First-principles data

- monoclinic Ba2 Ca1 S4 Sr1 in No. 10: HSE06 (remark: without LO-TO splitting) maximum zone-center phonon frequency (no LO-TO splitting) 251 cm-1
- cubic Ag2 H6 Ir1 Na1 in No. 225: AK13 (remark: doubtful) mh* (harmonic average over directions) 3.721 mₑ
- rhombohedral Cd1 Mg1 S1 Se1 in No. 160, +1.5% biaxial strain in the (0001) plane: PBEsol average volume per atom 25.7 Å³ per atom
- cubic Cu1 In1 Zn1 Zr1 in No. 216: HSE03 elastic stiffness constant C44 50.56 GPa, Poisson's ratio (Voigt–Reuss–Hill average) 0.338, aggregate compressional wave velocity VP 4.423 km s⁻¹, vt (polycrystal) 2.190 km s⁻¹, θD from elastic constants 282.9 K
- BaBeSbH in P3m1: PBEsol θD from elastic constants 321.9 K
- Al4C2SSe in I-4: PBEsol lowest zone-center optical phonon frequency (negative if imaginary) 157.5 cm-1, average ε∞ 7.091, orientationally averaged refractive index in the long-wavelength limit 2.663
- WMoS4 in P-6m2, +4.5% biaxial strain in the (0001) plane: PET-OMat-S+D3(BJ) (machine-learned potential) energy difference ΔE with respect to the unstrained lattice 56.25 meV per atom, mean biaxial stress (tension positive) 10.85 GPa
- monoclinic Mg1 Pb2 S1 Se3 Sn1 in No. 6: PBEsol G_Hill 27.15 GPa, isotropic Young's modulus in the Voigt–Reuss–Hill (VRH) scheme 69.23 GPa, frequency of the highest optical mode at Γ in the computed cell 202.7 cm-1, excess enthalpy over a mechanical mixture of P2/m MgPb₂SnS₄ and P2/m MgPb₂SnSe₄ 5.73 meV per atom, Poisson's ratio (Voigt–Reuss–Hill average) 0.275, aggregate compressional wave velocity VP 3.594 km s⁻¹
- ScAlN2 in P4/mmm, +2.4% biaxial strain in the (001) plane: PBEsol energy difference ΔE with respect to the unstrained lattice 14.75 meV per atom, mean biaxial stress (tension positive) 9.541 GPa
- BaHOCl in P63mc: optB88-vdW ΔEf -2.40 eV per atom [experiment: BaCl2Ba(OH)2 (phase not stated): formation enthalpy = -1824.4 kJ/mol (298 K)]
- Ru2AlSi in Fm-3m, -0.5% uniaxial strain along [110]: PBEsol D(E) averaged from about 0.2 eV below to about 0.2 eV above EF 0.427 states/eV per atom, mean magnitude of the group velocity on the Fermi surface 6.136 10⁵ m/s, energy difference ΔE with respect to the unstrained lattice 0.317 meV per atom, tension-positive uniaxial stress -1.623 GPa
- triclinic Au8 In1 Pd2 Sn1 in No. 2: PBEsol ΔEf -0.16 eV per atom
- orthorhombic CsPbBr3 in Pnma: r2SCAN average volume per atom 38.5 Å³ per atom [experiment: volume = 39.66 Å³/atom (293 K, diffraction)]
- tetragonal Al3 Ti2 in No. 83: PBEsol D(E) averaged from about 0.2 eV below to about 0.2 eV above EF 0.616 states/eV per atom, G_Hill 83.01 GPa, isotropic Young's modulus in the Voigt–Reuss–Hill (VRH) scheme 201.2 GPa, elastic stiffness constant C11 211.2 GPa, elastic stiffness constant C12 62.98 GPa, elastic stiffness constant C13 79.02 GPa
- tetragonal Ag1 Hf2 Zr1 in No. 123: HSE06 calculated electronic band gap 0.00 eV
- CaLa2Hg3 in P4/mmm: HSEsol lowest zone-center optical phonon frequency (negative if imaginary) 44.36 cm-1